## delafossite AgInO2, uniaxial [11-20] strain of +2%
WC results
theoretical E_gap: 0.24 eV
lab value: AgInO2 (R-3m): optical gap 2.1 eV (from a Tauc plot, at an unstated temperature, by diffuse reflectance, on a powder)

## thallium indium fluoride Tl3InF4 (space group I4mm, #107)
DFT-HSE06 results
theoretical E_gap: 2.51 eV

## C1 Ge1 Si1 (space group Cm, #8)
DFT-HSE06 results
theoretical E_gap: 0.00 eV

## Ge1 Si3 (space group Cm, #8)
DFT-PBEsol results
theoretical E_gap: 0.43 eV

## Sr-Pd-Cd compound SrPdCd (space group P-6m2, #187)
DFT-HSE06 results
theoretical E_gap: 0.00 eV

## cadmium magnesium zinc telluride Cd2Mg3ZnTe6 (space group P1, #1)
DD-PBE0 results
theoretical E_gap: 2.50 eV

## S (space group P4_2/mnm, #136)
r2SCAN+D3(BJ) results
theoretical E_gap: 0.00 eV
lab value: S (Fddd): band gap 2.5 eV

## Al1 As1 Ga1 In2 Sb3 (space group P1, #1), (001)-plane biaxial strain: +2%
DFT-HSE06 results
theoretical E_gap: 0.57 eV

## Bi1 Cu1 O1 Se1 (space group P4/nmm, #129), (001) biaxial strain, ε∥ = +1.5%, ε⊥ = 0
DFT-PBEsol results
remark: doubtful: the gap is so narrow that the bands may be crossed or inverted
theoretical E_gap: 0.12 eV
lab value: unstrained Bi1 Cu1 O1 Se1 (tetragonal ZrCuSiAs type, P4/nmm): band gap 0.8 eV (powder, 300 K, UV-Vis diffuse reflectance)

## LaSi2Al2 (space group I4/mmm)
DFT-HSE06 results
theoretical E_gap: 0.00 eV

## YBS3 (space group C2/m)
MVS results
theoretical E_gap: 2.12 eV

## ScCo2Pb (space group Fm-3m)
r2SCAN+SOC results
theoretical E_gap: 0.00 eV

## S3 Te1 Ti2 (space group P3m1, #156)
HSE12s results
theoretical E_gap: 0.00 eV

## strontium zirconium titanium oxide Sr2ZrTiO6 (space group C2/m, #12)
DFT-r2SCAN results
theoretical E_gap: 3.08 eV

## B1 Cd1 Cl2 O3 Rb1 Zn1 (space group R3, #146)
GW (G0W0@r2SCAN) results
theoretical E_gap: 5.59 eV

## Se3 Te4 Zn7 (space group R3m, #160)
HISS results
theoretical E_gap: 1.82 eV

## Bi1 Ca2 O6 Sb1 (space group R-3, #148)
mBJ results
theoretical E_gap: 3.50 eV

## tantalum zinc silicide TaZn2Si (space group P4/mmm, #123)
DFT-HSE06 results
theoretical E_gap: 0.00 eV

## Mn-Zn-Al compound Mn4ZnAl (space group Cmmm, #65)
DFT-PBEsol results
theoretical E_gap: 0.00 eV

## Cd4SeTe3 (space group P-4m2)
DFT-PBEsol results
theoretical E_gap: 0.52 eV

## scandium gallium nitride ScGaN2 (space group R-3m, #166), under uniaxial strain of +2.4% in the [11-20] direction, other dimensions fixed
DFT-PBEsol results
theoretical E_gap: 1.35 eV

## Au2ZnSnS3Te (space group Cm)
BEEF-vdW results
theoretical E_gap: 0.00 eV

## beta-BeO
r2SCAN+D3(BJ)-ATM results
theoretical E_gap: 8.15 eV
lab value: BeO (wurtzite, P63mc): band gap 10.63 eV (77 K, direct)

## Al5Zn (space group P-6m2)
optB86b-vdW results
theoretical E_gap: 0.00 eV